Simulation summary

Within LAK, Ge substituting for Fe (GeFe) in titanium iron oxide TiFeO₃ [#161] (1 in every 8 substituted) is found to have a M_tot per cell of 4 Bohr magnetons and a highest spin moment of any atom of 3.719 Bohr magnetons.
Within DFT (PBE), Cd substituting for Al (CdAl) (next to 1 As and 3 P) in Al₃GaP₂As₂ [#1] (1 in every 12 substituted) is found to have a calculated widest band gap in the vicinity of the Fermi level of 1.469 eV and a calculated energy gap between occupied and unoccupied states of 0.000 eV.
Within DFT (PBE), the (101) surface of bct C [I4/mmm] (10.8 Å film, hydrogen-capped) (remark: doubtful: it includes the strain energy of another functional's geometry) is found to have an excess energy per unit surface area vs. the bulk and free H₂ molecules of -0.672 J m-2.
Within DFT (PBE), Sb substituting for Te (SbTe) in MoWSe₃Te [#156] (1 in every 4 substituted) (remark: doubtful) is found to have a M_tot per cell of 0.439 Bohr magnetons and a highest spin moment of any atom of 0.056 Bohr magnetons.
Within vdW-DF-C09, the (001) surface plane of Ru-Co compound RuCo₄ [#12] (5.3 Å thick film) is found to have a WF of 4.1 eV.
The (100) surface plane of niobium arsenide NbAs [#109] (8.6 Å thick film) was studied in DFT (PBE) (remark: doubtful: it includes the strain energy of another functional's geometry), where its specific surface energy equals 2.3 J m-2.
Sc2InAlN4 [Cm] was studied in DFT (PBE), where its lattice parameter along the a axis equals 10.49 Å, its b-axis lattice constant equals 3.160 Å and its length of lattice vector c equals 5.454 Å.
An ultrathin sheet of rhombohedral Bi₂Se₃ [#166] (2-layer slab) was studied in PBE0@PBE, where its calculated energy band gap equals 1.6 eV. When Bi2Se3 (tetradymite-type layered, R-3m) is measured, the optical gap is 0.82 eV (few layers, film, 2 layers, optical absorption).
Within DFT (PBE), ordered Cs₀.₇₅K₀.₂₅Br [#229] is found to have a polycrystalline transverse sound velocity of 1.326 km s⁻¹ and a Debye temperature Θ_D from the average sound velocity of 128.0 K.
Within HSE03, Sc9AlIn2N12 [C2/m] is found to have a calculated energy band gap of 1.5 eV.
A neutral As vacancy in BaPd2As2 [P2/m] (30-atom cell, from the pure elements) was studied in DFT (PBE) (remark: doubtful: it includes the strain energy of another functional's geometry), where its defect formation enthalpy ΔH_f equals 1.2 eV.
Within DFT (PBEsol), a neutral Ba vacancy (VBa) in ThCr2Si2-type Rh₂BaAs₂ (periodic cell with 25 atoms) is found to have an average outward displacement of the defect's nearest neighbors of -0.023 Å and a maximum host-atom displacement of 0.168 Å.
GaInSSe [#160] was studied in HSE06@PBE, where its calculated widest band gap in the vicinity of the Fermi level equals 1.207 eV and its calculated energy gap between occupied and unoccupied states equals 1.207 eV.
Within MACE-MPA-0 (machine-learned potential), B1 GaP is found to have an atomic volume of 17 Å^3/atom. When GaP (F-43m) is measured, the volume is 20.24 Å³/atom (diffraction).
Within DFT (PBE), the Hf-Al compound HfAl [#187] is found to have a heat of formation of -0.2 eV/atom. In experiments on HfAl (Cmcm), the formation enthalpy is -79.79 kJ/mol (direct synthesis calorimetry).
a (010)-oriented Ga₂In₃P₃As₂ surface [#44] (4.1 Å thick film) was studied in DFT (PBEsol), where its specific surface energy equals 0.5 J m-2.